{"compound": "InPt2Hf", "space_group": "P4/mmm, no. 123", "method": "DFT (PBEsol)", "formation enthalpy [eV atom⁻¹]": -0.79}
{"compound": "CdGa2O4 (cadmium gallate)", "space_group": "Imma, no. 74", "method": "r2SCAN+D4", "formation enthalpy [eV atom⁻¹]": -1.79, "measured": "CdGa2O4 (Fd-3m): formation enthalpy -324.1 kcal/mol (298 K)"}
{"compound": "wolframite-type scandium niobate", "method": "DFT (PBEsol)", "softest optical mode frequency at q = 0 (negative if unstable) [1/cm]": 136.5, "mean clamped-ion dielectric constant": 5.471, "static refractive index n(0) averaged over directions": 2.339}
{"compound": "Ni2BaSi2N", "space_group": "I4/mmm, no. 139", "method": "HSE06 hybrid DFT", "c33 [GPa]": 239.7, "c44 [GPa]": 59.72, "Poisson's ratio (Hill)": 0.309, "polycrystalline longitudinal elastic wave velocity vl [km/s]": 5.780, "aggregate shear-wave velocity VS [km/s]": 3.037, "θD from the mean sound velocity [K]": 406.7}
{"compound": "Al5Sb3Se3", "space_group": "Pmm2, no. 25", "method": "PET-MAD-S 1.6 (machine-learned potential)", "remark": "without LO-TO splitting", "ω_max(Γ) [1/cm]": 405}
{"compound": "WAs", "space_group": "P4/nmm, no. 129", "method": "r2SCAN-L", "volume per atom [A^3/atom]": 16.0}
{"compound": "YMg2Si2", "space_group": "P4/mmm, no. 123", "system": "(001) in-plane biaxial strain of +1.6%", "method": "DFT (PBEsol)", "softest optical mode frequency at q = 0 (negative if unstable) [1/cm]": 136.9}
{"compound": "CuNa4KO2Se", "space_group": "P4/mmm, no. 123", "method": "RS-DDH", "theoretical band-gap energy [eV]": 3.71}
{"compound": "Sb4Se3", "space_group": "R-3m, no. 166", "system": "+1% strain applied along the [1-100] axis", "method": "rev-vdW-DF2", "theoretical band-gap energy [eV]": 0.00}
{"compound": "CaZn2S2Te", "space_group": "P3m1", "method": "PBEsol on HSE06 bands+SOC", "electron mobility (directional average, 300 K) [cm²/(V s)]": 218.6, "μe in the basal plane at 300 K [cm²/(V s)]": 220.7, "c-axis electron mobility at 300 K [cm²/(V s)]": 214.5, "direction-averaged hole drift mobility at 300 K [cm²/(V s)]": 59.94, "in-plane (ab) hole mobility at 300 K [cm²/(V s)]": 89.85, "c-axis μp at 300 K [cm²/(V s)]": 0.119}
{"compound": "MgCaS2", "space_group": "P4/mmm, no. 123", "method": "DFT (PBEsol)", "reciprocal of the direction-averaged inverse hole effective mass [mₑ]": 0.444, "GH [GPa]": 45.62, "Young's modulus (Voigt–Reuss–Hill average) [GPa]": 111.9, "c11 [GPa]": 127.1, "c12 [GPa]": 47.44}
{"compound": "CuVTi2", "space_group": "P4_2/mmc, no. 131", "method": "r2SCAN+D3(BJ)", "formation enthalpy [eV atom⁻¹]": -0.03}
{"compound": "Sn7InAu2", "space_group": "P1, no. 1", "method": "r2SCAN+SOC", "density of states N(E) averaged over approximately EF ± 0.4 eV [states/eV per atom]": 0.385}
{"compound": "ScGe (scandium monogermanide)", "space_group": "Cmcm, no. 63", "method": "r2SCAN meta-GGA", "remark": "without LO-TO splitting", "ω_max(Γ) [1/cm]": 264}
{"compound": "Ga2AgAsTe2", "space_group": "I-4m2, no. 119", "method": "DFT-LDA", "remark": "without LO-TO splitting", "ω_max(Γ) [1/cm]": 253}
{"compound": "Be2ZnCdS4", "space_group": "Pc", "method": "r2SCAN meta-GGA", "softest optical mode frequency at q = 0 (negative if unstable) [1/cm]": 67.24}
{"compound": "wurtzite aluminum arsenide", "method": "DFT (PBEsol)", "remark": "without LO-TO splitting", "ω_max(Γ) [1/cm]": 357, "measured": "AlAs (zinc blende, F-43m): highest zone-centre phonon 363 cm⁻¹ (Raman)"}
{"compound": "SrPb5Si2Cl4", "space_group": "C2/m", "method": "DFT (PBEsol)", "remark": "doubtful: it relaxed to a cell whose proportions differ from the given one's by over 8%", "density of states N(E) averaged over approximately EF ± 0.4 eV [states/eV per atom]": 0.222, "ω_max(Γ) of the simulation cell [1/cm]": 309.2, "mixing enthalpy with respect to Immm Sr3SiCl2 and Immm Pb3SiCl2 [meV per atom]": -69.82}
{"compound": "CuRuNb", "space_group": "P6_3/mmc, no. 194", "method": "HSE06 hybrid DFT", "softest optical mode frequency at q = 0 (negative if unstable) [1/cm]": 40.64}
{"compound": "ZnCu3N", "space_group": "Pm-3m, no. 221", "method": "mBEEF", "density of states N(E) averaged over approximately EF ± 0.2 eV [states/eV per atom]": 0.410}
{"compound": "AlAg5", "space_group": "P4/mmm, no. 123", "method": "AM05", "volume per atom [A^3/atom]": 16.4}
{"compound": "Al4P2AsSb", "space_group": "R3m, no. 160", "system": "external pressure of 8 GPa", "method": "GFN1-xTB (tight binding)", "volume per atom [A^3/atom]": 20.3}
{"compound": "Sr4Po3S", "space_group": "Pm-3m, no. 221", "method": "r2SCAN meta-GGA", "softest optical mode frequency at q = 0 (negative if unstable) [1/cm]": -47.27, "mean clamped-ion dielectric constant": 5.642, "static refractive index n(0) averaged over directions": 2.375, "birefringence Δn (ne − no)": 0.000}
{"compound": "CoSi", "space_group": "Pnma", "system": "+2.4% biaxial strain in the (001) plane", "method": "r2SCAN meta-GGA", "density of states N(E) averaged over approximately EF ± 0.2 eV [states/eV per atom]": 0.613, "strain energy [meV per atom]": 14.54, "average in-plane normal stress (+ tensile, − compressive) [GPa]": 8.152}